[HSE06@PBE] ordered GaTe0.5Se0.5 [#187], uniaxial [1-100] strain of -1.6%: computed band gap = 0.9 eV [measured: GaTe0.5Se0.5 (alloy, monoclinic, C2/m): band gap = 1.8 eV (nanostructure, photoluminescence)]
[PBEsol] NbVO4 [#14]: computed band gap = 0.0 eV
[PBE0@PBE] Zn3SiO5 [#129], +1% isotropic strain within the (001) plane: computed band gap = 4.1 eV
[r2SCAN+rVV10] MoPI [P-6m2]: computed band gap = 0.0 eV
[HSE06@PBE] cubic PbRbBr3: computed band gap = 2.1 eV
[HSE06@PBE] InOH [#70]: computed band gap = 3.0 eV
[AM05] ZnSiO3 [C2/m]: computed band gap = 2.9 eV
[HSE06@PBE] GeSi2O6 [C222], +1.6% uniaxial strain along [100]: computed band gap = 6.4 eV
[r2SCAN] Cr2BiYO6 [#146]: computed band gap = 1.6 eV
[PBE0@PBE] BeLi2SiO4 [#20]: computed band gap = 8.4 eV
[r2SCAN] 6H-PbI2 [P3m1]: computed band gap = 2.6 eV [measured: PbI2 (P-3m1): band gap = 2.3 eV]
[PBE+D3(BJ)] ordered NbS1.25Se0.75 [#156], +2% isotropic strain within the (0001) plane: computed band gap = 0.0 eV
[PBE] rhombohedral perovskite GaLaO3, (0001) biaxial strain, ε∥ = +1.5%, ε⊥ = 0: computed band gap = 3.4 eV [measured: unstrained GaLaO3 (Pnma): band gap = 4.4 eV]
[GLLB-SC] ordered Hg0.25Cd0.75S0.75Se0.25 [#156]: computed band gap = 1.3 eV
[PBEsol] SnZnLu6C2 [#123]: computed band gap = 0.0 eV
[r2SCAN] cubic SrTiO3 [Pm-3m], +2% biaxial strain in the (001) plane, other dimensions held: computed band gap = 2.1 eV [measured: unstrained SrTiO3 (cubic perovskite, Pm-3m): band gap = 3.2 eV]